DFT results

Crystal, Space group, Case, Theory, Remark, Cell volume per atom [Å^3/atom], experimental value
KH2I, No. 59, -, rVV10, -, 27, -
tungsten silicide (WSi), No. 129, uniaxially strained by +1% along [100], OFR2, -, 14, -
hafnium triselenide, No. 11, -1% (001) biaxial strain, r2SCAN+D3(BJ), -, 23, -
TaRu3AlZn intermetallic, No. 139, -, MS0, -, 14, -
YBS3, No. 12, +0.75% (001) biaxial strain, r2SCAN+D3(BJ)-ATM, -, 18, -
ordered Sc2GeBr1.5Cl0.5, No. 8, -, rVV10, -, 25, -
scandium silver sulfide (ScAgS2), No. 113, -, GGA-PBEsol, -, 19, -
SnBaSeO6, No. 149, -, SevenNet-0+D3(BJ) (machine-learned potential), -, 15, -
V2Ru3 intermetallic, No. 139, -, AM05, -, 13, -
YTeO, Cmce, -, r2SCAN+D3(BJ), -, 20, -
manganese germanide (Mn5Ge), No. 164, -, HSE, -, 17, -
LaInGa intermetallic, No. 156, -, PET-MAD-S 1.6 (machine-learned potential), -, 26, -
RuIn3 intermetallic, No. 136, -1% (110) biaxial strain, PET-OMAD-S+D3(BJ) (machine-learned potential), -, 21, -
mercury lead tin telluride (HgPbSn2Te4), No. 10, -, r²SCAN, -, 32, -
fluorine, No. 87, at 2 GPa, r2SCAN+D3(BJ), doubtful, 13, -
PtSnS3Se, No. 8, uniaxially strained by +3% along [001], rVV10, -, 23, -
In2Al2N3As, Pm, -, PET-MAD-S 1.6 (machine-learned potential), -, 15, -
RbBrF2, No. 194, -, SevenNet-0 (machine-learned potential), -, 28, -
ScCo3Al2, P4/mmm, -, HSE, -, 12, -
LaScRh, P4/nmm, -, rSCAN, -, 24, -
MgLaY intermetallic, No. 107, -, HSE12, -, 32, -
Ni4N, Pm-3m, -1.6% biaxial strain in the (001) plane, r²SCAN, -, 10, -
V2TiSi2C5, No. 156, -, GGA-PBEsol, -, 11, -
MgLa2Y, P4mm, -1.6% biaxial strain in the (001) plane, MACE-MPA-0 (machine-learned potential), -, 32, -
rock-salt thallium(I) bromide, No. 225, -, r²SCAN, -, 37, TlBr (Pm-3m): volume = 31.52 Å³/atom (diffraction)
ordered Hf0.75Zr0.25O2, No. 1, -, r²SCAN, -, 12, -
NiAu2Zn intermetallic, No. 99, -, PET-OMat-S (machine-learned potential), -, 15, -
t-hafnia, -, -1.2% (001) biaxial strain, BEEF-vdW, -, 11, unstrained HfO2 (P21/c): volume = 11.53 Å³/atom (diffraction)
BiMg2SbO6, No. 148, -, GGA-PBEsol, -, 13, -
Ca4SSe2Te, P-4m2, -, r²SCAN, -, 33, -
Ca2MgCrO6, I4/m, -, r²SCAN, -, 11, -
magnesium cadmium mercury sulfide (MgCd3Hg2S6), No. 156, -, BEEF-vdW, -, 26, -